DFT results

## Mn3TeO6 (#146)
PBEsol results
volume: 11.4 Å³/atom
experimental value: Mn3TeO6 (R-3): volume 12.11 Å³/atom (293 K, diffraction)

## TiVGe4 (#22), (001) biaxial strain, ε = -1.6%
LDA results
volume: 14.1 Å³/atom

## Cs2IBr (#225)
LAK results
lowest optical phonon frequency at Γ (imaginary shown as negative): 57.85 cm-1

## In (#12)
r2SCAN+D3(BJ) results
density of states within about 0.4 eV of the Fermi energy: 0.446 states/eV per atom

## HfZrVN3 (#44), (001) biaxial strain, ε = -1%
PBEsol results
distance from N to its farthest first-shell neighbor: 2.285 Å
perpendicular strain ε⊥ along the (001) normal: 0.810 %

## C2Si3O10 (#5)
MACE-MPA-0 (machine-learned potential) results
bulk modulus B: 30 GPa

## Y4Sb2Te3 (#215), constrained to the Y4As2Te3 lattice
r²SCAN results
mean nearest-neighbor separation: 3.000 Å
avg. NN distance at the Sb site (4 neighbors): 3.032 Å

## LuInGa2O6 (#164)
PBE results
remark: doubtful: it includes the strain energy of another functional's geometry
ΔHf: -2.29 eV/atom

## La2Y2Ni3O10 (#139)
PBE+U results
largest local spin magnetic moment μ_spin: 1.560 μB

## InGaSe2, two-dimensional (2D) nanosheet
HSE06@PBE results
remark: doubtful
electron affinity (EA): 4.06 eV

## InGaP2 (#31), (001) biaxial strain, ε = -2.25%
GFN1-xTB (tight binding) results
strain-induced change in total energy: 7.756 meV atom⁻¹
average in-plane normal stress (+ tensile, − compressive): -2.357 GPa

## ZrSSe, two-dimensional (2D) nanosheet
PBEsol results
remark: doubtful
direction-averaged hole mass mh (harmonic mean): 1.605 m_e

## NbMo3S4Se4 (P3m1)
PBE+D3(BJ) results
volume: 18.7 Å³/atom

## MgGeO3 (Cm), +1% uniaxial strain along [100], other dimensions held
PBEsol results
strain-induced change in total energy: 0.362 meV atom⁻¹
applied uniaxial stress (σ > 0 for tension): 1.526 GPa

## Mg2AsI (R3m), +3% biaxial strain in the (0001) plane
PBEsol results
volume: 32.4 Å³/atom

## NbWO4 (#65)
r²SCAN results
remark: doubtful: the average over energy may be far from the value at the Fermi level itself, and can even change the other way
density of states within about 0.2 eV of the Fermi energy: 0.478 states/eV per atom